Calculated properties

1. Al₄PAs₃ (space group Pmm2): PBEsol Hill shear modulus 41.01 GPa, Hill-averaged Young's modulus 104.2 GPa, polycrystalline Poisson's ratio ν (Hill average) 0.271, empirically predicted hardness H_V 6.193 GPa, aggregate compressional wave velocity V_P 6.206 km/s
2. cubic K₂SnCl₆ (space group Fm3̄m), uniaxial [111] strain of +2%: PBE0@PBE calculated VBM–CBM gap 4.55 eV
3. SnSi3Ge4 (space group P-4m2), -1.6% uniaxial strain along [001]: PBE (remark: without LO-TO splitting) highest Γ-point phonon frequency 381 cm-1
4. NiCoPt₂ (space group Cmmm), ε_biax = -2% in the (010) plane: vdW-DF-cx net spin moment 0.77 μB per atom
5. FePb₂TaO₆ (space group Pmm2): PET-OMat-S (machine-learned potential) lowest ω_opt(Γ) (< 0 if imaginary) -38.95 cm-1
6. TaSiC₂ (space group P3m1), biaxially strained by +3% in the (0001) plane, cell otherwise fixed: PET-OMat-S (machine-learned potential) strain energy E_s 29.68 meV atom⁻¹, mean in-plane normal stress in the tension-positive convention 11.90 GPa
7. SnSi₃ (space group R3̄m): GFN1-xTB (tight binding) mean atomic volume 25.2 Å3/atom
8. 33R-SiC, uniaxial [11̄00] strain of -2%: LDA m_h* (harmonic average over directions) 0.679 m0, strain energy E_s 6.221 meV atom⁻¹, uniaxial stress (tension positive) -9.716 GPa [experiment: unstrained SiC (phase not stated): hole mass = 1 m_e]
9. CsPbBr₂Cl (space group P4/mmm), ε_biax = -1.6% in the (100) plane: WC mean atomic volume 38.3 Å3/atom
10. ScNbMo₂Fe₂ (space group Imm2): PBEsol a 5.040 angstrom, b-axis length 5.158 angstrom, c-axis length 6.870 angstrom, ρ_calc 8.210 g/cc, mean NN distance 2.611 angstrom, smallest first-neighbour distance of niobium 2.870 angstrom
11. Y₂InGaO₆ (space group P6̄m2), uniaxial [11̄00] strain of +2%: PBEsol a 3.639 angstrom, c-axis length 11.71 angstrom, ρ_calc 5.742 g/cc, mean NN distance 2.058 angstrom, smallest first-neighbour distance of yttrium 2.276 angstrom, largest Y–ligand distance in the first coordination shell 2.321 angstrom
12. Sr2SnTiO6 (space group P4/mmm): PBEsol heat of formation -2.79 eV/atom
13. TiSnS₄, two-dimensional (2D) nanosheet: PBE DOS near E_F (about ±0.2 eV) 0.135 states/eV per atom
14. MgNiO2 (space group R-3m): PBEsol m_e* 1.82 m0
15. AlNbMo₂ (space group Fm3̄m): PBE bulk modulus B_0 193 GPa
16. MgZnSSe (space group R3m): PBE (remark: doubtful) lowest ω_opt(Γ) (< 0 if imaginary) 67.73 cm-1
17. WMoTe4, sheet: revTPSS ionization potential (IP) 4.85 eV
18. SnGeN2 (space group Ima2): RPBE+D3 (remark: doubtful: the differences between the cells may be largely numerical noise or rounding) m_e* 0.27 m0
19. cubic NiAs₂: PBE lowest ω_opt(Γ) (< 0 if imaginary) 98.82 cm-1
20. Sr₂HfTiO₆ (space group Pmm2), ε_biax = +1.5% in the (010) plane: PBEsol strain energy E_s 4.952 meV atom⁻¹, mean in-plane normal stress in the tension-positive convention 4.178 GPa
21. W₃MoO₁₂ (space group P4): PBE (remark: doubtful) m_e* 0.24 m0
22. TiS2 (space group P63/mmc), at 4 GPa: MACE-MPA-0 (machine-learned potential) mean atomic volume 18.5 Å3/atom [experiment: TiS2 (C2/m) at ambient pressure: volume = 39.12 Å³/atom (diffraction)]
23. Hf₃TiS₈ (space group P2/m): LDA+U calculated smallest direct gap 0.587 eV
24. Cu₂InGaO₄ (space group P6̄m2), +1.5% strain along the [0001] axis, no transverse cell relaxation: PBE calculated VBM–CBM gap 0.22 eV